formula  space group  theory  remark  result  expt.
VMnAs  P-62m, hexagonal  DFT-LDA  -  calculated electronic band gap 0.00 eV  -
Ba2Fe2O5  P21  r2SCAN meta-GGA  -  energy of the lowest non-ferromagnetic order relative to the ferromagnetic state -336 meV per magnetic atom  -
Cs2SnI2Br4  I4/mmm, tetragonal  HSE06 hybrid DFT  -  calculated E_g (direct) 1.55 eV  Cs2SnI2Br4 (alloy, Fm-3m): optical gap = 1.63 eV (film, UV-vis-NIR absorption edge)
Ba4CuFe3O12  Im-3m, cubic  r2SCAN+U  -  net spin moment 0.51 μB per atom  -
TlYbCl3  Pnma  r2SCAN+rVV10  -  crystal density 5.68 g/cm^3; cohesive energy per atom 3.82 eV/atom  -
NaIn2AlF6  Fm-3m, cubic  r2SCAN meta-GGA  -  net spin moment 0.00 μB per atom  -
(C2H4O2)2(Cl2)  P-1  r2SCAN+D4  -  crystal density 1.49 g/cm^3; energy above the lowest-energy combination of other phases 325 meV atom⁻¹  -
Li4BN2(N3)  P4/mmm, tetragonal  r2SCAN+rVV10  -  lowest optical phonon frequency ω_opt(Γ) 58 cm^-1; ω_max(Γ) with LO–TO splitting 2258 cm^-1  -
Hf3Al4C6  R-3m, rhombohedral  r2SCAN meta-GGA  -  formation energy per atom -0.61 eV/atom  -
LaRuI  P6_3/mmc, hexagonal  r2SCAN+rVV10  -  mean atomic volume 31.5 A^3/atom  -
SrGa2  P6/mmm, hexagonal  DFT (PBE)  -  formation energy per atom -0.50 eV/atom  -
CrTiO4  Cmmm, orthorhombic  r2SCAN+U  -  mean atomic volume 10.1 A^3/atom  -
UAs  R-3m  r2SCAN meta-GGA  the magnetic order is undecided  site magnetic moment (max.) 2.45 Bohr magnetons; μ_0M 0.64 T; magnitude of the spin polarization at the Fermi level 60 %; energy of the lowest non-ferromagnetic order relative to the ferromagnetic state 0.0 meV per magnetic atom  UAs (NaCl type, Fm-3m): ordered moment = 2.2 μB (for U, low-temperature f1A magnetic phase, neutron diffraction)
NaSi2B12O5  C2/m  r2SCAN+rVV10  -  modulus of rigidity (G) 60.3 GPa; Young's modulus of elasticity 158 GPa  -
ScAlN2  R-3m, rhombohedral  r2SCAN meta-GGA  -  net spin moment 0.00 μB per atom  -
Cs2Ta3I6Cl3  R-3, rhombohedral  DD-r2SCANH with spin-orbit coupling  -  bandgap difference (lowest direct − fundamental, DD-r2SCANH) 0.00 eV  -